First-principles data

alpha-Dy<sub>2</sub>S<sub>3</sub> | r²SCAN | volume 21 Å³ per atom [observed: volume 21.40 Å³/atom (diffraction)]